DFT (r2SCAN) gives a (20-1) slab of SiO2 (silica) (No. 12) an IP of 6.0 eV. In experiments on SiO2 (amorphous), the ionisation energy is 9.4 eV.
DFT (r2SCAN) gives Na2Li (P4/nmm) a formation energy of 0.0 eV/atom.
G₀W₀@HSE06 with spin-orbit coupling predicts that ZrGe2 (zirconium digermanide) (No. 63) has an energy margin of the class assignment at the G0W0 level of 1.30 eV.
r2SCAN+U predicts that B2 Mn1 O4 (No. 14) has a shear elastic modulus of 102 GPa and a Young's modulus of 257 GPa.
DFT (r2SCAN) gives Au2 In1 Rh1 (No. 123) a ρ of 14.77 g/cc, an E_compound − E_competing phases of 111 meV/atom, a cohesive energy Ec of 3.82 eV/atom and a Fermi-level density of states of 0.43 per eV per atom.
hybrid DFT (HSE06) gives B1 Cr3 O6 (No. 62) (remark: the magnetic order is undecided) a max. atomic moment of 2.36 Bohr magnetons, a magnetisation μ0M of 0.00 T and a min(E_non-FM) − EFM of -24 meV per magnetic atom.
DFT (r2SCAN) predicts that the (211) surface of ZrGe (Pnma) has a surface energy σ of 1.5 J/m2.
DFT (r2SCAN) predicts that CaY2BeO5 (Pna21) has a net spin moment of 0.0 Bohr magnetons per atom.
DFT (r2SCAN) predicts that Fe1 S8 Ti4 (No. 12) has a max. atomic moment of 3.16 Bohr magnetons, a magnetisation μ0M of 0.12 T, an abs(P(EF)) of 54 % and a min(E_non-FM) − EFM of 6 meV per magnetic atom.
DFT (r2SCAN) gives Co4 Fe1 (No. 87) an orientationally averaged coefficient of linear thermal expansion αL at room temperature from fully quasiharmonic r²SCAN calculations of 8.9 ×10⁻⁶ K⁻¹ and a percentage of the positive CTE contribution offset by negative-Grüneisen modes at room temperature (r2SCAN) of 0.00 %.
DFT (r2SCAN) predicts that TiSe (titanium monoselenide) (No. 62) has a formation energy of -1.3 eV/atom. In experiments on TiSe (phase not stated), the formation enthalpy is -222 kJ/mol (298.15 K, provisional value, uncertainty 42 kJ/mol, phase homogeneity range uncertain, calorimetry).
DFT (r2SCAN) gives Al1 H6 Li1 Rb2 (No. 164) a formation energy of -0.4 eV/atom.
DFT (r2SCAN) gives Si1 Ti3 (10-10) (No. 194) a surface energy σ of 2.0 J/m2.
derived from r2SCAN and from AFQMC on cohesion (with the RPA's size correction) predicts that Ba1 Li2 Te2 (No. 164) has an AFQMC cohesive energy density of 0.1118 eV/Å³.
AFQMC on cohesion (against r2SCAN+rVV10) gives Ca1 Li2 O2 (No. 164) an AFQMC correction to the cohesive energy of -0.11 eV/atom.
DFT (r2SCAN) gives Cu3Au-type ZrIr3 (211) a work function of 4.5 eV.
DFT (r2SCAN) gives Sn2 Sr1 Zn1 (No. 63) a formation energy of -0.4 eV/atom.
DFT (r2SCAN) predicts that the (110) surface of Ta4NiGa (P4/mcc) (no spin) has a surface energy σ of 3.0 J/m2.
r2SCAN+U predicts that Fe9 O10 (No. 2) has a net magnetisation per magnetic atom with non-collinear spins allowed of 0.00 Bohr magnetons.
r2SCAN+rVV10 gives ordered AuI1.5Cl0.5 (No. 2) a ρ of 6.67 g/cc, an E_compound − E_competing phases of 28 meV/atom and a cohesive energy Ec of 2.33 eV/atom.
DFT (r2SCAN) predicts that Cd2 Sb4 Sr3 (No. 12) has an average volume per atom of 32 Å³ per atom.
hybrid DFT (HSE06) predicts that As1 S1 Si1 (No. 12) has a computed minimum direct band gap of 2.23 eV and a computed Eg^SOC of 1.88 eV.
DFT (r2SCAN) predicts that As1 Ca2 I1 (No. 166) has an average volume per atom of 31 Å³ per atom. As measured, it has a volume of 31.10 Å³/atom (diffraction).
hybrid DFT (HSE06) predicts that Ba1 Li2 Si1 Te4 (No. 121) has a computed minimum direct band gap of 1.43 eV.